Calculated properties

Within DFT-r2SCAN, NiSi2P3 (space group Imm2) is found to have an elastic constant (C44) of 83.0 GPa, an elastic constant (C55) of 76.0 GPa and an elastic constant (C66) of 39.0 GPa.

ScGdO3 (space group Imma) was studied in DFT-r2SCAN, where its bulk over shear modulus equals 2.15, its longitudinal sound speed equals 6.42 km/s, its transverse sound speed equals 3.44 km/s, its mean sound speed equals 3.84 km/s, its Debye temperature equals 490 K and its minimum lattice thermal conductivity equals 1.4 W/(m K). When ScGdO3 (Pnma) is measured, the longitudinal speed of sound is 6.57 km/s (averaged as for a polycrystal, from the elastic constants) and the transverse speed of sound is 3.554 km/s.

Within DFT-r2SCAN, AgCuBa (space group I-4m2) is found to have a plasma frequency of 3.49 eV, a rms Fermi velocity of 5.09 ×10⁵ m/s, a resistivity times mean free path of 22.8 ×10⁻¹⁶ Ω m², a lowest plasma frequency of 3.07 eV, a highest plasma frequency of 4.20 eV and a resistivity times mean free path along best axis of 15.7 ×10⁻¹⁶ Ω m².

Zr4NiS8 (space group C2/m) was studied in DFT-r2SCAN, where its resistivity times mean free path along worst axis equals 98.7 ×10⁻¹⁶ Ω m².